Calculated properties

KLi2AuO2 (space group P1) | vdW-DF-C09 (remark: doubtful: it relaxed to a cell whose proportions differ from the given one's by over 8%) | volume: 14.8 Å³ per atom
Bi1 Ge1 Sb1 Te4 (space group R-3m) | rVV10 | electron effective mass: 0.13 electron masses
N2 Ta1 Zr1 (space group P3m1), 1.5 GPa | PBE | density of states within about 0.2 eV of the Fermi level: 0.715 states/eV per atom | mean Fermi velocity: 2.899 10⁵ m/s
Li2MnTa3O8 (space group R3m), +1% uniaxial strain along [0001] | PBEsol | magnetic moment: 0.31 μB per atom
Re1 W3 (space group Immm) | EAM (force field) (remark: without LO-TO splitting) | highest zone-center phonon: 199 cm⁻¹
Ca1 Y1 (space group Pm-3m), -3% [110] uniaxial strain, lateral dimensions fixed | vdW-DF-cx | density of states within about 0.2 eV of the Fermi level: 1.542 states/eV per atom | mean Fermi velocity: 2.483 10⁵ m/s | energy relative to the unstrained cell: 5.542 meV/atom | uniaxial stress, positive in tension: -1.862 GPa
Al1 Ga1 In4 P6 (space group P3m1) | PET-OMAD-S (machine-learned potential) | shear modulus (Hill average): 33.27 GPa | Young's modulus (Hill average): 86.09 GPa | elastic constant C11: 115.6 GPa | elastic constant C12: 51.89 GPa | elastic constant C13: 37.74 GPa | elastic constant C33: 140.9 GPa
rock-salt LuSe (space group Fm-3m) | PBE+D3(BJ) | volume: 21.6 Å³ per atom; vs experimental value: volume = 21.67 Å³/atom (diffraction)
In6P2NAs3 (space group P31m) | GFN1-xTB (tight binding) | shear modulus (Hill average): 17.94 GPa | Young's modulus (Hill average): 48.85 GPa | elastic constant C11: 85.16 GPa | elastic constant C12: 46.93 GPa | elastic constant C13: 39.51 GPa | elastic constant C33: 107.8 GPa
Pb2SbBr (space group P3m1), +0.75% biaxial strain in the (0001) plane | PBE0@PBE | calculated smallest direct gap: 1.311 eV
Pd (space group Im-3m) | r2SCAN | density of states within about 0.2 eV of the Fermi level: 1.234 states/eV per atom | mean Fermi velocity: 4.918 10⁵ m/s | energy relative to the I4/mmm structure: 2.66 meV/atom
InGaN2 (space group R-3m), on the lattice of InAlN2 | r2SCAN | calculated smallest direct gap: 1.489 eV; vs experimental value: In0.5Ga0.5N (alloy, wurtzite, P63mc): band gap = 1.75 eV (film, 295 K, optical absorption)
delta2-molybdenum mononitride, +1.5% (0001) biaxial strain | PBEsol | lattice constant a: 2.868 Å | lattice constant c: 5.595 Å | density: 9.162 g/cm³ | mean distance to the nearest neighbour: 2.168 Å | shortest distance from N to its first shell of neighbours: 2.168 Å | longest distance from N to its first shell of neighbours: 2.168 Å; vs experimental value: unstrained MoN (hexagonal): density = 9.18 g/cm³ (theoretical density)
GeSiCSn (space group P3m1) | MS2 | density of states within about 0.4 eV of the Fermi level: 0.281 states/eV per atom
Cu3SbSe4 (space group R3m), at 1.5 GPa | PBE | change in volume: -2.489 %
Cr1 N4 Nb1 W2 (space group P3m1) | PBEsol | density of states within about 0.4 eV of the Fermi level: 0.474 states/eV per atom
niobium pentoxide (space group I4/mmm), 5 GPa | PBE | calculated band gap: 1.13 eV; vs experimental value: Nb2O5 (phase not stated) at ambient pressure: band gap = 3.41 eV
As3 In4 Sb1 (space group P-43m) | r2SCAN | Vickers hardness (empirical estimate): 3.889 GPa | longitudinal speed of sound in a polycrystal: 3.965 km/s | transverse speed of sound in a polycrystal: 2.155 km/s | elastic Debye temperature: 229.9 K
MgHg4S5 (space group I-4m2) | PBE | volume: 26.4 Å³ per atom
Co2 Fe5 Mn1 Ni2 (space group P4/mmm), -3% [100] uniaxial strain | PBEsol | magnetic moment: 1.87 μB per atom
Ag1 Cu1 Ga1 Pt1 (space group Pmmm) | PBEsol | formation energy: -0.23 eV per atom
As4 Ga5 P1 (space group I-4) | PBE | hole mass (harmonic mean over directions): 0.071 m_e
C3 Hf8 N3 (space group C2/m), +2% (001) biaxial strain | AM05 | density of states within about 0.4 eV of the Fermi level: 0.428 states/eV per atom
Ge1 Ru4 Sn1 (space group P-6m2) | MACE-MPA-0 (machine-learned potential) | formation energy: 0.18 eV per atom